Calculated properties

We ran HSE06 on r²SCAN geometries on an O atom (bonded to 2 In and 1 Zn at 1.93 to 2.10 Å) in amorphous In-Zn-O with In:Zn = 1:1 (defect-free, quenched sample 4) (remark: such values missed their lab check; a learned potential made the glass) and found that its ¹⁷O C_Q is 5.19 MHz.
When an O atom (bonded to 1 In and 2 Ga; 2.61 Å from the defect) at interstitial H (charge -1; as H on metal; nearest metals Ga at 1.5 Å, In at 2.3 Å, Zn at 2.5 Å, Zn at 2.5 Å and Zn at 3.1 Å) in amorphous indium gallium zinc oxide with an atomic ratio of In:Ga:Zn = 1:1:4 is calculated with DFT (r2SCAN) (remark: not checked against measurements; a learned potential made the glass; usually not the lowest form at this charge; includes a lasting rearrangement of the glass; without the cell's charged background, about 0.2 eV higher per unit of positive charge; with the core hole its sign may differ), the ΔEB(O 1s, initial state) with respect to the pristine-film O average is 0.32 eV and the initial-state chemical shift of the O 1s XPS binding energy from the same atom's defect-free value is 0.06 eV.
We ran transition-state theory on r²SCAN+rVV10 on the reaction O-H* + AlMe3 → O-AlMe2* + CH4 (AlMe3 = trimethylaluminium) at a full inhibitor layer of acetic acid (bound by AcOH + OH* → C2H3O2* + H2O; 5.4 per nm²), less one molecule per cell, on OH-terminated amorphous Al2O3 (7.2 OH nm⁻²) (1.11 nm² cell, gas at 10 Pa) (remark: not checked against measurements; an unconfirmed saddle; one patch of a glass that a learned potential made; the reference layer relaxed to a lower form; the slab has a lower form; with estimated vibrations) and found that its Arrhenius activation energy at 250 °C, relative to the adsorbed state is 1.15 eV, its log10 of the pre-exponential factor for the reaction from the adsorbed state in s⁻¹ at 250 °C is 13.1, its log10 of the first-order rate constant for reaction of the adsorbed species, in s⁻¹, at 250 °C is 2.0, its lg(k_rev/s⁻¹), T = 250 °C is -6.4 and its lg of the reactive collision probability at the surface at 250 °C is -3.1.
When a defect pair of substitutional B and substitutional Ga in Si-I (in its lowest form at each charge) is calculated with HSEsol (remark: the pair may not be bound), the transition level ε(-/2-) measured from the VBM is 0.38 eV, the pressure coefficient of the (-1/-2) transition level relative to the valence band maximum is -8 meV/GPa and the pressure derivative of the (-1/-2) level depth below the conduction-band minimum is -9 meV/GPa.
When the H adatom on the (111) surface of cubic Cu (Fm-3m, cubic) (unreconstructed, with the B step (close-packed, with a triangular microfacet), on the vicinal (332) surface with terraces 11.7 Å wide, one H per 7.6 Å of step, with H at the step, in an hcp hollow, bonded to 1 Cu of the step's edge and 2 Cu of the terrace) is calculated with DFT (PBEsol) (remark: not checked against measurements; sensitive to the k-mesh), the ΔE vs. lowest-energy terrace site is -0.03 eV.
When an adlayer of NiCp on Si-terminated NiSi2(111) (1.15 nm² cell) is calculated with rev-vdW-DF2 (remark: not checked against measurements), the adlayer formation energy per adsorbate at 0.9/nm², with bulk Ni, gaseous CH4 and gaseous H2 as reference states is 4.63 eV, the adlayer formation energy per adsorbate at 1.7/nm², with bulk Ni, gaseous CH4 and gaseous H2 as reference states is 4.59 eV, the adlayer formation energy per adsorbate at 2.6/nm², with bulk Ni, gaseous CH4 and gaseous H2 as reference states is 4.57 eV, the adlayer formation energy per adsorbate at 3.5/nm², with bulk Ni, gaseous CH4 and gaseous H2 as reference states is 4.91 eV and the adlayer formation energy per adsorbate at 5.2/nm², with bulk Ni, gaseous CH4 and gaseous H2 as reference states is 5.86 eV.
When the gas-phase reaction Ge2H6 → GeH2 + GeH4 is calculated with CCSD(T)//PBE0-D3(BJ) (remark: not checked against measurements), the ΔH_rxn at 298 K is 177.0 kJ/mol.
When Ga on Si's site in B20 CoSi (P213) is calculated with DFT (r2SCAN) (remark: not checked against measurements), the V_rel is 3.1 Å^3, the formation energy sensitivity to equibiaxial tensile strain in the (001) plane, ∂E_form/∂ε is -58 meV/% and the dE_f/dε (uniaxial stress ∥ [100], tensile ε > 0) is -21 meV/%.
We ran RPBE//r²SCAN+rVV10 on the reaction SbH3(g) → SbH2* + H* (dissociative adsorption) at the two atoms of one dimer (bare Ge and bare Ge) on bare Si(001)-2×1 surface (2.36 nm² cell) (remark: r2SCAN+rVV10 missed its lab check on barriers; a barrierless path may exist) and found that its energy barrier measured from the adsorbed state is 0.66 eV, its saddle-point energy relative to the separated reactants is 0.35 eV and its activation energy of the reverse reaction is 1.62 eV.
We ran harmonic transition-state theory on optB88-vdW//rev-vdW-DF2 on the elementary step Mo(NH)(CO)3* → Mo(CO)3* + NH* on the Mo/N termination of β-Mo2N(001) (remark: the same calculation in rev-vdW-DF2 missed its lab check on barriers) and found that its log10(k1/s⁻¹), forward step, T = 200 °C is 6.7, its log10(k1/s⁻¹), forward step, T = 300 °C is 7.8, its log10(k1/s⁻¹), forward step, T = 400 °C is 8.7 and its common logarithm of the rate constant of the back reaction in s⁻¹ per site, at 300 °C and unit coverages is 9.4.
When interstitial N in wurtzite AlN (charge -2, spin 1/2, about Cs symmetry, nucleus: Al with 4 N at 1.75 to 1.92 Å, 1.75 Å from the atom with the most spin) is calculated with PBEsol on HSE06 geometries (remark: this charge is never the stable one; the isotropic part lacks core polarization), the ²⁷Al isotropic hyperfine coupling constant is -14.3 MHz and the axial hyperfine coupling constant b of ²⁷Al with A∥ = a + 2b is 2.48 MHz.
We ran hybrid DFT (HSE06) on a Zr vacancy in monoclinic ZrO2 (P21/c, monoclinic) (net spin 1 μB at charge -1 and 0 μB at charge -2, in a metastable form at charge -1) (remark: one charge is never the lowest (negative U); the host also self-traps holes; such barriers missed their lab check, and real ones can be far lower) and found that its Marcus-theory energy barrier to hole capture, initial charge -2 is 0.04 eV.
We ran PBEsol (partly with r²SCAN force constants) + T-matrix and Boltzmann transport on C on the Ga site in zinc-blende GaSb (charge +1, no free-carrier scattering, 1e20 defects/cm³) (remark: the same calculation in r2SCAN missed its lab check on dopants that give free carriers; the defect's scattering is probably a little low; the host's gap nearly or wholly closes in this functional; sensitive to a small gap between the defect's levels) and found that its κ_lat(200 K) is 30.2 W/mK, its κ_lat(400 K) is 15.4 W/mK and its κ_lat(600 K) is 9.91 W/mK.
We ran scalar-relativistic r²SCAN on a single gas-phase pair of neutral K and Pb atoms (lowest electronic state found) and found that its energy of the second-lowest electron configuration found relative to the lowest at r = 0.9 Å is 0.38 eV, its energy of the second-lowest electron configuration found relative to the lowest at r = 1.4 Å is 1 eV, its energy of the second-lowest electron configuration found relative to the lowest at r = 1.5 Å is 0.87 eV, its energy of the second-lowest electron configuration found relative to the lowest at r = 1.6 Å is 0.77 eV, its energy of the second-lowest electron configuration found relative to the lowest at r = 1.8 Å is 0.59 eV and its energy of the second-lowest electron configuration found relative to the lowest at r = 2 Å is 0.28 eV.
When Ir self-diffusion along the Σ5 (001) twist grain boundary in fcc Ir is calculated with DFT (r2SCAN) (remark: this method missed its lab check), the vacancy formation energy Ev^f (Ir) is 1.12 eV.
We ran r²SCAN molecular dynamics on one impact of a neutral 15 eV Ar atom on bare Ru(0001) (incident along the normal, aimed at a point 0.1 Å from the middle of the widest gap between the top atoms, on a line that passes 1.46 Å from Ru at the top and 1.58 Å from Ru at the top, slab at 0 K, depths below the host's highest atom, negative above it) (remark: one trajectory, not a mean) and found that its nearest-neighbor distance dNN of the projectile at 1.3 fs is 4.16 Å, its nearest-neighbor distance dNN of the projectile at 8.9 fs is 3.55 Å, its nearest-neighbor distance dNN of the projectile at 16.6 fs is 2.98 Å, its nearest-neighbor distance dNN of the projectile at 24.4 fs is 2.44 Å, its nearest-neighbor distance dNN of the projectile at 33.1 fs is 1.98 Å and its nearest-neighbor distance dNN of the projectile at 39.9 fs is 1.83 Å.
When Hf0.5Zr0.5O2 + 6.25 at.% Ca (cation basis), orthorhombic Pbca, antipolar, with 3.12% of O sites empty to balance the dopant charge (stress-free, one quasi-random Hf15Zr15Ca2O62 cell) is calculated with r²SCAN+rVV10 (remark: not checked against measurements), the short lattice constant of the pseudocubic cell is 5.012 Å, the middle pseudocubic lattice parameter is 5.104 Å and the longest pseudocubic lattice parameter is 5.256 Å.
When an In atom (neighbours O at 2.00, 2.06, 2.12 and 2.12 Å; nearest metal Ga at 3.11 Å; 4.31 Å from the defect) at an O vacancy (charge +1; the missing O was bonded to 2 In and 2 Zn; nearest metals In at 2.2 Å, Zn at 2.4 Å, In at 2.5 Å, Zn at 2.6 Å and Ga at 3.7 Å) in amorphous InGaZnO4 of low density (5.24 g/cm³) is calculated with LAK on r²SCAN geometries (remark: a learned potential made the glass; this form is never the stable one in HSE06), the spin-up minus spin-down s-electron count in the atomic PAW sphere is 0.002 electrons, the spin-up minus spin-down p occupancy of the atom's PAW sphere is 0.002 electrons and the d-projected spin population within the atomic PAW sphere is 0.000 electrons.
When the reaction RhCp(CO)2* → Rh(cyclo[CCHCHCHCH])(CO)2* + H* on Rh(111) precovered with 1.3 (Cp) per nm² (1.57 nm² cell) is calculated with rev-vdW-DF2 (remark: this method missed its lab check on clean surfaces' barriers; it may split as it lands; the barrier may be too high, as the path starts above the reactants' lowest state), the activation barrier relative to the adsorbed reactant is 0.64 eV.
When wurtzite AlN with B on 2.08% of the cation sites (stress-free, one quasi-random Al47BN48 cell, single domain) is calculated with DFT (r2SCAN) (remark: not checked against measurements), the elastic constant C11 is 410 GPa, the elastic constant C12 is 139 GPa, the elastic constant C13 is 106 GPa, the elastic constant C33 is 387 GPa and the elastic constant C44 is 124 GPa.
We ran detailed balance with unit sticking on RPBE//rev-vdW-DF2 on the CH3CCH adsorbate on Co(0001) (remark: the same calculation in rev-vdW-DF2 missed its lab check on binding energies) and found that its log10 of the rate constant for desorption in s⁻¹ at 200 °C is -0.9, its log10 of the rate constant for desorption in s⁻¹ at 300 °C is 2.3 and its log10 of the rate constant for desorption in s⁻¹ at 400 °C is 4.5.
We ran LAK on r²SCAN geometries on an In atom (bonded to 6 O at 2.00 to 2.40 Å) in amorphous In-Ga-O with In:Ga = 1:1 (defect-free, quenched sample 4) (remark: such values missed their lab check, which had only other elements; a learned potential made the glass) and found that its QCC C_Q for In-115 is -382 MHz.
When the reaction AsH3 → AsH2* + H* (with the H going to the surface's O, opening one of the surface's Si-O bonds) on OH-terminated amorphous SiO2 (4.1 OH nm⁻²) (1.45 nm² cell) is calculated with r²SCAN+rVV10 (remark: one patch of a glass that a learned potential made; the slab has a lower form), the H–O bond length of the newly formed bond in the product is 0.96 Å and the As–Si bond length of the newly formed bond in the product is 2.34 Å.
We ran r²SCAN ΔSCF on r²SCAN+rVV10 geometries on a surface Hf atom (bonded to 6 O, and to 2 O of the adsorbate; 1.6 Å below the adsorbate-free surface's top heavy atom) beside the adsorbed product of the step O-Hf(NEtMe)3* + O3 → O-Hf(NEtMe)2(NMeCHMe-OOOH)* (earlier: Hf(NEtMe)4 binds at O-H and loses NEtMe as HNEtMe) on hydroxylated m-HfO2(-111) with terminal and bridging OH coverages of 2.3 and 2.3 nm⁻² (coverage 0.76 per nm²) (remark: its lab check passed, but had no case like this; its calibration, in a metal, may not carry over; the product may have lower forms; less sure for a transition metal in a compound) and found that its EB(Hf 4f7/2) (adsorbate-free surface E_vac = 0, calibrated to one experimental line) is 21.61 eV.
We ran DFT (r2SCAN) on orthorhombic TiSi2 (Fddd, orthorhombic) (C54 structure, axes b < a < c, in biaxial tension in (010), equal strains in the plane, free along its normal) and found that its strain along the plane normal under 0.8% biaxial strain is -0.2 %, its strain along the plane normal under 2% biaxial strain is -0.6 %, its strain along the plane normal under 4% biaxial strain is -1.2 %, its strain along the plane normal under 6% biaxial strain is -1.8 % and its strain along the plane normal under 8% biaxial strain is -2.3 %.
We ran DFT (r2SCAN) on a defect pair of Si on the In site and an In vacancy in zinc-blende InP (F-43m, cubic) (charge -2, Cs symmetry, local vibrational mode: the 5th highest of 6 found about its light atoms, in a phonon gap) (remark: further local modes may be missing) and found that its mode kinetic energy fraction on the defect Si is 0.27, its mode KE fraction on one P (2.33 Å from defect Si) is 0.16, its kinetic energy fraction of the mode localized on the larger contributor of the 2 P neighbors at 2.34 Å from the defect Si is 0.15, its lower of the kinetic energy distribution (KED) fractions for the 2 phosphorus atoms 2.34 Å from the defect's silicon is 0.10, its mode KE fraction on one P (2.25 Å from defect Si) is 0.03 and its angle of the mode eigenvector to a ⟨100⟩ axis at the defect's silicon atom is 12 °.
We ran HSE06 on r²SCAN+rVV10 geometries on orthorhombic perovskite SnCdO3 and found that its calculated band gap is 2.6 eV. Measurements on it find a band gap of 3.0 eV (powder).
When the gas-phase dissociative ionization e⁻ + CF3OCF=CF2 → CF2CFO + CF3⁺ + 2 e⁻ (parent molecule: perfluoro(methyl vinyl ether)) is calculated with CCSD(T)//ωB97X-D3(BJ), the 0 K thermochemical threshold energy is 11.51 eV.
When an In atom (bonded to 5 O; to 6 O without the defect; 2.49 Å from the defect) at interstitial H (charge -1; as a hydroxyl; nearest metals In at 2.4 Å, Zn at 2.5 Å, In at 2.5 Å, In at 2.8 Å and In at 2.9 Å) in amorphous indium gallium zinc oxide with an atomic ratio of In:Ga:Zn = 4:1:1 is calculated with DFT (r2SCAN) (remark: such values missed their lab check, which had only other elements; a learned potential made the glass; metals trap two of the electrons, and in HSE06 such forms are almost never as stable as charge +1; includes a lasting rearrangement of the glass; the sign means little, as η is near 1), the QCC C_Q for In-115 is -185 MHz and the EFG asymmetry parameter η is 0.95.
We ran B3LYP-D4/C-PCM with no outer waters on the aqueous [B(C3H3O4)(OH)2(H2O)] complex (tetrahedral, singlet, ligand bound by 1 carboxyl O, protonated at carboxyl O; ligand, in any protonation state: malonate) and found that its harmonic frequency of the highest-energy normal mode is 3824 cm^-1.
When an isolated Re atom on unsupported graphene with a divacancy whose rim has 4 C sites occupied by N is calculated with RPBE on r²SCAN+rVV10 geometries (remark: the same calculation in r2SCAN+rVV10 missed its lab check), the energy of the most strongly bound site measured from the adatom state on the pristine sheet is -6.25 eV and the energy difference between the penetration transition state and an adatom on the pristine sheet, positive if the transition state is higher is -6.04 eV.
When interstitial O in a non-crystalline In-Ga-Zn mixed oxide (In:Ga:Zn = 2:1:2 by moles of metal) (at a site where it rests at charge 0 as a peroxide ion, with O bonded to Ga at 1.98 Å, In at 2.24 Å, and O bonded to Zn at 1.95 Å, Zn at 1.99 Å) is calculated with HISS (remark: a learned potential made the glass; not checked against measurements, and a related check on crystals missed; one site in one model), the transition level ε(0/2-) measured down from the CBM is 1.25 eV and the transition level ε(0/2-) measured from the VBM is 1.89 eV.